DFT results

compound  symmetry  method  cell volume per atom [Å³ per atom]  observed
LaAgSb2  P4/nmm  PET-OMAD-S (machine-learned potential)  25  -
HfV3  Cmmm  PBEsol  15  -
CaRh2O4  Fd-3m  PBE  13  CaRh2O4 (Pnma): volume = 10.48 Å³/atom (diffraction)
Zn2SSe  R3m  CHGNet 0.3.0+D3(BJ) (machine-learned potential)  21  -
Ga4SbAs3  P-43m  PBE  25  -
zinc-blende InSb  F-43m  RPBE+D3  36  volume = 34.12 Å³/atom (diffraction)
Ca3PbI8  P-3m1  PBEsol+D3(BJ)  36  -
LaSi2TaO8  I-4m2  PBE  12  -
Al5AsSbP3  Pm  PET-OMAD-S (machine-learned potential)  22  -
TaMoCN  P3m1  SevenNet-l3i5 (machine-learned potential)  11  -
Cs2NaGaCl6  R-3m  MACE-MPA-0 (machine-learned potential)  30  -
Hg2MgSTe2  Imm2  PBEsol  31  -